Within rev-vdW-DF2, PI₃ (space group R-3) (ε_[1-100] = -0.5%, uniaxial) is found to have a cell volume per atom of 36.7 Å^3/atom.

In experiments on unstrained BiTe (P-3m1), the volume is 33.89 Å³/atom (diffraction). Within PBE+D3(BJ), BiTe (space group P-3m1) (-1.2% biaxial strain in the (0001) plane) is found to have a cell volume per atom of 33.3 Å^3/atom.

Within SevenNet-l3i5 (machine-learned potential), CoNi₂Pt (space group P2/m) is found to have a cell volume per atom of 12.2 Å^3/atom.

HgCoAlO₄ (space group Imma) was studied in PBE+U, where its cell volume per atom equals 11.1 Å^3/atom.

Within r2SCAN meta-GGA, CdHgZn₂S₄ (space group Cm) (under biaxial strain of -3.6% in the (010) plane) is found to have a cell volume per atom of 21.8 Å^3/atom.

Experiment gives SrTiO3 (Pm-3m) a volume of 11.85 Å³/atom (diffraction). Within PBE+U, SrTiO3 (space group P4mm) is found to have a cell volume per atom of 12.4 Å^3/atom.

Within DFT (PBEsol), NiSbS4 (space group P2/m) is found to have a cell volume per atom of 18.5 Å^3/atom.

Within PBE+D3(BJ), TiF₄ (space group I4/mmm) (remark: doubtful) is found to have a cell volume per atom of 12.9 Å^3/atom.

Within DFT-LDA, Al4Te2SeS (space group P3m1) (at 0.5 GPa) is found to have a cell volume per atom of 25.4 Å^3/atom.

In experiments on Sb (R-3m), the volume is 29.96 Å³/atom (4 K, diffraction). gray antimony (Sb) was studied in PET-MAD-S 1.6 (machine-learned potential), where its cell volume per atom equals 31.7 Å^3/atom.

Within PET-OMat-S+D3(BJ) (machine-learned potential), In₂Ga₂SSe₃ (space group P3m1) (under biaxial strain of -1.5% in the (0001) plane) is found to have a cell volume per atom of 25.5 Å^3/atom.

When unstrained NaCaAsO4 (Pnma) is measured, the volume is 14.32 Å³/atom (173 K, diffraction). NaCaAsO₄ (space group Pnma) (under biaxial strain of +1.5% in the (001) plane) was studied in PET-OMat-S (machine-learned potential), where its cell volume per atom equals 15.2 Å^3/atom.

Ga₂AlSb₃ (space group P3m1) was studied in r2SCAN meta-GGA, where its cell volume per atom equals 29.0 Å^3/atom.

In the lab, NaNO3 (R-3c) shows a volume of 12.50 Å³/atom (diffraction). Within DFT (PBEsol), nitratine (NaNO₃) is found to have a cell volume per atom of 12.4 Å^3/atom.

Within DFT (PBEsol), LiMn2O3 (space group C2/c) (+3% biaxial strain in the (100) plane) (remark: not the ground state) is found to have a cell volume per atom of 9.6 Å^3/atom.

Within PBE+U, KMnCrF₆ (space group Imma) is found to have a cell volume per atom of 16.6 Å^3/atom.

Within PBE+D3, MgAl₂N₂ (space group R-3m) is found to have a cell volume per atom of 11.3 Å^3/atom.

Experimentally, PdCu (Pm-3m) has a volume of 13.34 Å³/atom (diffraction). B2 PdCu was studied in DFT (PBEsol), where its cell volume per atom equals 13.0 Å^3/atom.

Within MACE-MPA-0 (machine-learned potential), MgCdZn2O4 (space group P3m1) (P3m1 order with 10% unlike pairs) is found to have a cell volume per atom of 13.4 Å^3/atom.

GaAl2AsSb2 (space group P3m1) (-1.5% biaxial strain in the (0001) plane) was studied in DFT-LDA, where its cell volume per atom equals 25.5 Å^3/atom.

Experiment gives CuInS2 (I-42d) a volume of 21.22 Å³/atom (diffraction). roquesite (CuInS₂) was studied in DFT (PBE), where its cell volume per atom equals 21.9 Å^3/atom.

When ZnS (10-layer polytype, P63mc) at ambient pressure is measured, the volume is 19.76 Å³/atom (diffraction). 10H-ZnS (at 1.5 GPa) was studied in Stillinger-Weber (force field), where its cell volume per atom equals 19.4 Å^3/atom.

Within DFT-LDA, Sn2SSe (space group R-3m) is found to have a cell volume per atom of 24.4 Å^3/atom.

Within rigid-ion Morse (force field), Li8SiGeO8 (space group Amm2) (+0.8% uniaxial strain along [010]) is found to have a cell volume per atom of 9.5 Å^3/atom.